Band gap, by material and method

Yb2AlSi2 (P4/mbm). Calculations give 0.00 eV with DFT-r2SCAN. In the lab it is 0 eV (a metal, no gap).

β-Fe2O3. Calculations give 3.79 eV with PBEsol+DMFT, 0.00 eV with AM05, 3.08 eV with DFT-HSE06, 0.00 eV with PBEsol+SOC, 0.00 eV with DFT (LDA), 0.74 eV with LAK, 0.39 eV with DFT-r2SCAN and 0.00 eV with OFR2. In the lab it is 1.9 eV (β).

hexagonal Co2Ge (P63/mmc). Calculations give 0.00 eV with r²SCAN+rVV10, 0.00 eV with DFT (LDA), 0.00 eV with DFT-HSE06, 0.00 eV with DFT-r2SCAN, 0.00 eV with MS1, 0.00 eV with WC, 0.00 eV with AM05 and 0.00 eV with DFT-PBEsol. Experiment gives 0 eV (hexagonal, metallic, no gap).

Se (R-3). Calculations give 1.45 eV with DFT-r2SCAN, 0.66 eV with DFT (LDA), 1.18 eV with DFT-PBE, 2.05 eV with DFT-HSE06, 1.44 eV with r²SCAN+D3(BJ)+SOC, 2.72 eV with PBE0@PBE, 1.99 eV with GW (G0W0 from PBE) and 0.88 eV with rev-vdW-DF2. Experiment gives 1.9 eV (rhombohedral (Se6 rings)).

Ga (C2/c). Calculations give 0.00 eV with DFT-PBEsol, 0.00 eV with DFT-r2SCAN, 0.00 eV with DFT-PBE and 0.00 eV with WC. Measurements give 0 eV (β, a metal, no gap).

MnTe (P63/mmc). Calculations give 0.00 eV with WC+SOC, 0.00 eV with RPBE, 0.00 eV with DFT-PBEsol, 0.23 eV with DFT-r2SCAN, 0.00 eV with PBEsol+SOC, 0.16 eV with rSCAN, 0.00 eV with AM05 and 0.00 eV with WC. In the lab it is 1.3 eV (roughly, an indirect gap, at liquid-helium temperature, on a bulk sample).

ThPt2B2C (I4/mmm). Calculations give 0.00 eV with DFT-PBEsol, 0.00 eV with DFT-r2SCAN, 0.00 eV with DFT-HSE06, 0.00 eV with SOGGA and 0.00 eV with r²SCAN+SOC. In the lab it is 0 eV (a metal, no gap).

tI32-BaGe3. Calculations give 0.00 eV with r²SCAN+rVV10, 0.00 eV with DFT-r2SCAN, 0.00 eV with DFT-PBEsol, 0.00 eV with WC, 0.00 eV with DFT-HSE06, 0.00 eV with MS-PBEl, 0.00 eV with HSEsol and 0.00 eV with r²SCAN+SOC. Experiment gives 0 eV (a metal, no gap).

UNi2Ga (P63/mmc). Calculations give 0.00 eV with DFT-r2SCAN. In the lab it is 0 eV (ZrPt2Al type, a metal, no gap).

quadruple perovskite PbHg3Ti4O12 (Im-3). Calculations give 2.03 eV with r²SCAN+rVV10, 2.03 eV with DFT-r2SCAN, 2.91 eV with DD-r²SCANH with spin-orbit coupling and 3.30 eV with DD-RSH-CAM with spin-orbit coupling. Experiment gives 2.12 eV (cubic A-site-ordered quadruple perovskite, powder, UV-Vis-NIR absorption).

α-ZrSi. Calculations give 0.00 eV with HSEsol, 0.00 eV with SCAN, 0.00 eV with DFT-HSE06, 0.00 eV with PBEsol+SOC, 0.00 eV with DFT-r2SCAN, 0.00 eV with DFT (LDA), 0.00 eV with DFT-PBE and 0.00 eV with WC. Measurements give 0 eV (B27, metallic, no gap).

AuCu3-type YTl3. Calculations give 0.00 eV with DFT-r2SCAN, 0.00 eV with LDA+SOC, 0.00 eV with DFT-PBE, 0.00 eV with PBEsol+U, 0.00 eV with DFT-HSE06, 0.00 eV with DFT (LDA), 0.00 eV with DFT-PBEsol and 0.00 eV with r²SCAN+rVV10. Experiment gives 0 eV (L1_2, a metal, no gap).